{"compound": "CsGaAsH", "space_group": "P3m1", "method": "PET-OMat-S (machine-learned potential)", "volume [Å³/atom]": 26}
{"compound": "Au2In3Sb", "space_group": "P-4m2", "method": "PBEsol", "theoretical band gap [eV]": 0.0}
{"compound": "W2TiMoSe8", "space_group": "Pmm2", "method": "HSEsol+SOC", "density of states within about 0.4 eV of the Fermi level [states/eV per atom]": 0.199}
{"compound": "WSe3", "space_group": "Im-3", "system": "-3% biaxial strain in the (001) plane", "method": "GAM", "remark": "without LO-TO splitting", "highest zone-center phonon [cm-1]": 265}
{"compound": "Mg3Zn3S2Se2Te2", "space_group": "P1", "method": "r2SCAN", "mean distance from Mg to its 4 nearest neighbours [Å]": 2.616}
{"compound": "Ca2Cu2AsSb", "space_group": "P-6m2", "method": "r2SCAN+SOC", "density of states within about 0.2 eV of the Fermi level [states/eV per atom]": 0.155}
{"compound": "CsKMg2P2", "space_group": "P4mm", "method": "PBEsol", "theoretical smallest direct gap [eV]": 1.592}
{"compound": "Ca3In2Al", "space_group": "Cmmm", "method": "HSE06", "bulk modulus [GPa]": 37}
{"compound": "In5As2Sb3", "space_group": "R3m", "system": "-0.75% biaxial strain in the (11-20) plane", "method": "PBEsol", "volume [Å³/atom]": 32}
{"compound": "Eu3InO", "space_group": "Pm-3m", "method": "v2-sregTM", "magnetic moment [μB/atom]": 4.2}
{"compound": "Mg2InAl3O8", "space_group": "R-3m", "method": "HSE06", "theoretical band gap [eV]": 5.3}
{"compound": "Sr2RuGa", "space_group": "R3m", "system": "+0.75% biaxial strain in the (0001) plane", "method": "PET-MAD-S 1.6 (machine-learned potential)", "remark": "without LO-TO splitting", "highest zone-center phonon [cm-1]": 224}
{"compound": "BeMg2ZnS4", "space_group": "P-42m", "method": "LDA", "hole mass (harmonic mean over directions) [m_e]": 0.604, "shear modulus (Hill average) [GPa]": 28.95, "Young's modulus (Hill average) [GPa]": 77.01, "highest zone-centre vibration of the computed cell [cm⁻¹]": 504.9, "energy of mixing from BeZn3S4 and BeMg3S4 in the P-43m structure [meV/atom]": 9.151, "Poisson's ratio (Hill average)": 0.330}
{"compound": "Ta3MoC4", "space_group": "Pmmm", "method": "PBEsol", "bulk modulus [GPa]": 346}
{"compound": "ordered Ge0.5Si0.5C", "space_group": "P-4m2", "system": "-1.2% biaxial strain in the (001) plane", "method": "r2SCAN", "lattice constant a [Å]": 3.119, "lattice constant c [Å]": 4.492, "density [g/cm³]": 4.741, "mean distance to the nearest neighbour [Å]": 1.904, "shortest distance from Si to its first shell of neighbours [Å]": 1.886, "longest distance from Si to its first shell of neighbours [Å]": 1.886}
{"compound": "KCoS2", "space_group": "R3m", "method": "r2SCAN", "formation energy [eV/atom]": -0.8}
{"compound": "TaTiNb4Si4", "space_group": "P4/m", "system": "+1% biaxial strain in the (001) plane", "method": "HSE06", "remark": "without LO-TO splitting", "highest zone-center phonon [cm-1]": 479}
{"compound": "Ba2SrAu3O6", "space_group": "C2/m", "method": "HSE06", "remark": "doubtful: the run may have ended in a false, metastable or unconverged electronic or spin state", "theoretical band gap [eV]": 0.0}
{"compound": "Zr2IrPtCu2Al2", "space_group": "P-4m2", "method": "PBEsol", "formation energy [eV/atom]": -0.7}
{"compound": "ZnHfN2", "space_group": "R-3m", "method": "r2SCAN", "hole mass (harmonic mean over directions) [m_e]": 0.500}
{"compound": "NdIrSi3", "space_group": "I4mm", "system": "on the lattice of NdCoSi3", "method": "PBEsol", "lowest optical phonon at the zone centre (negative if imaginary) [cm⁻¹]": 120.3}
{"compound": "Rb2SO2F4", "space_group": "I4/mmm", "method": "r2SCAN", "volume [Å³/atom]": 17}
{"compound": "Rb3AlGa2Bi3H3", "space_group": "R3", "method": "MACE-MPA-0 (machine-learned potential)", "shear modulus (Hill average) [GPa]": 9.48, "Young's modulus (Hill average) [GPa]": 24.78, "highest zone-centre vibration of the computed cell [cm⁻¹]": 1457, "energy of mixing from RbGaBiH and RbAlBiH in the P3m1 structure [meV/atom]": 1.668, "Poisson's ratio (Hill average)": 0.307, "longitudinal speed of sound in a polycrystal [km/s]": 2.582}
{"compound": "NbZn2Si", "space_group": "P4/mmm", "method": "SevenNet-l3i5 (machine-learned potential)", "remark": "doubtful: it relaxed to a cell whose proportions differ from the given one's by over 8%", "elastic constant C44 [GPa]": 41.71, "Poisson's ratio (Hill average)": 0.353, "longitudinal speed of sound in a polycrystal [km/s]": 5.502, "transverse speed of sound in a polycrystal [km/s]": 2.620, "elastic Debye temperature [K]": 353.8}
{"compound": "ZnAsS3", "space_group": "C2/m", "method": "r2SCAN+D3(BJ)", "remark": "without LO-TO splitting", "highest zone-center phonon [cm-1]": 427}
{"compound": "ordered PbSi0.25Ge0.75", "space_group": "P3m1", "system": "-2.25% biaxial strain in the (10-10) plane, other dimensions held", "method": "r2SCAN+SOC", "density of states within about 0.2 eV of the Fermi level [states/eV per atom]": 0.136}
{"compound": "NiO", "space_group": "R-3m", "system": "-2% uniaxial strain along [1-100]", "method": "PBEsol", "volume [Å³/atom]": 9, "lab value": "unstrained NiO (Fm-3m): volume = 9.08 Å³/atom (diffraction)"}
{"compound": "NaInHfF6", "space_group": "P312", "method": "r2SCAN", "volume [Å³/atom]": 18}
{"compound": "Ca3SnGe2Te6", "space_group": "P1", "method": "optB88-vdW", "remark": "doubtful", "hole mass (harmonic mean over directions) [m_e]": 0.221}
{"compound": "Ba2Zn4Bi3P", "space_group": "C222", "system": "+3% biaxial strain in the (001) plane, other dimensions held", "method": "r2SCAN", "lowest optical phonon at the zone centre (negative if imaginary) [cm⁻¹]": 32.69}
{"compound": "Zr2RuIn", "space_group": "P4/mmm", "system": "on the lattice of Zr2FeIn", "method": "PBEsol", "lowest optical phonon at the zone centre (negative if imaginary) [cm⁻¹]": 95.71}
{"compound": "Ag4Al4S5O3", "space_group": "P1", "method": "MACE-MPA-0 (machine-learned potential)", "transverse speed of sound in a polycrystal [km/s]": 2.060, "elastic Debye temperature [K]": 258.9}